Computed values

LiBiI4 (space group P2/c) by r2SCAN+rVV10 -> volume per atom 37.3 Å³ per atom
Cd1 In2 Pd2 (space group #164) by DFT (PBEsol) -> volume per atom 19.4 Å³ per atom
Nb1 O6 Rb1 W1 (space group #74) by r2SCAN+rVV10 -> volume per atom 15.3 Å³ per atom
Br6 Cs2 Mn1 V1 (space group #225) by r2SCAN+U+rVV10 -> volume per atom 30.5 Å³ per atom
K1 P2 S6 Sb1 (space group #19) by r2SCAN+rVV10 -> volume per atom 24.4 Å³ per atom; vs experimental value: K1 P2 S6 Sb1 (P21): volume = 24.63 Å³/atom (293 K, diffraction)
Pb2 Pd1 (space group #225) by DFT (PBE) -> volume per atom 26.5 Å³ per atom; vs experimental value: Pb2 Pd1 (I4/mcm): volume = 22.95 Å³/atom (diffraction)
Tl2Te (space group P63/mmc) by HSE06+D3 -> volume per atom 34.8 Å³ per atom; vs experimental value: Tl2Te (C2/c): volume = 32.68 Å³/atom (293 K, diffraction)
La2Ni2I (space group P21/m) by r2SCAN+rVV10 -> volume per atom 25.8 Å³ per atom
H2 Rh1 Tb1 (space group #225) by r2SCAN meta-GGA -> volume per atom 11.6 Å³ per atom
F1 Hg1 O2 Se1 (space group #14) by r2SCAN+rVV10 -> volume per atom 17.6 Å³ per atom
As1 Ge1 Th2 (space group #123) by r2SCAN meta-GGA -> volume per atom 27.8 Å³ per atom
Mg1 Nb2 O6 (space group #60) by HSE06 hybrid DFT -> volume per atom 11.3 Å³ per atom; vs experimental value: volume = 11.31 Å³/atom (diffraction)
Br1 Hg1 S1 Sc1 (space group #59) by r2SCAN+D4 -> volume per atom 28.3 Å³ per atom
As1 Cd2 O6 Sc1 (space group #148) by HSE06 hybrid DFT -> volume per atom 11.0 Å³ per atom
O4 Rb2 Ti1 Tl2 (space group #14) by r2SCAN+rVV10 -> volume per atom 21.7 Å³ per atom
baddeleyite-type HfO₂ by r2SCAN+rVV10 -> volume per atom 11.4 Å³ per atom; vs experimental value: volume = 11.53 Å³/atom (diffraction)
Br1 Cl1 Cs2 O4 (space group #121) by r2SCAN meta-GGA -> volume per atom 26.8 Å³ per atom
As2 Cl8 O3 Te2 (space group #147) by r2SCAN+rVV10 -> volume per atom 27.6 Å³ per atom
NbIrB (space group Pnma) by r2SCAN meta-GGA -> volume per atom 12.6 Å³ per atom
NaMn2SbSe (space group I4mm) by r2SCAN meta-GGA -> volume per atom 25.8 Å³ per atom
Cu3 S8 (space group #148) by DFT (PBEsol) -> volume per atom 16.5 Å³ per atom
Br1 I1 (space group #63) by HSE06+D3 -> volume per atom 35.7 Å³ per atom
Hf1 Ta1 Tc1 (space group #107) by r2SCAN meta-GGA -> volume per atom 17.6 Å³ per atom
D022 VPt₃ (space group #139) by r2SCAN meta-GGA -> volume per atom 14.7 Å³ per atom; vs experimental value: volume = 14.36 Å³/atom (diffraction)
CdZnOF2 (space group Cc) by rev-vdW-DF2 -> volume per atom 13.5 Å³ per atom
Ga1 Pd2 Sb1 (space group #187) by DFT-LDA -> volume per atom 17.8 Å³ per atom
Ge2 H1 N3 (space group #36) by r2SCAN+rVV10 -> volume per atom 11.4 Å³ per atom
Ba1 I3 K1 (space group #62) by r2SCAN+rVV10 -> volume per atom 43.6 Å³ per atom
AuCl (space group I41/amd) by r2SCAN+D4 -> volume per atom 24.9 Å³ per atom
B4 Gd1 Ni4 (space group #86) by r2SCAN meta-GGA -> volume per atom 10.4 Å³ per atom
F2 Na1 Nb1 O2 (space group #14) by r2SCAN meta-GGA -> volume per atom 13.3 Å³ per atom
gamma-TiAl by r2SCAN meta-GGA -> volume per atom 16.1 Å³ per atom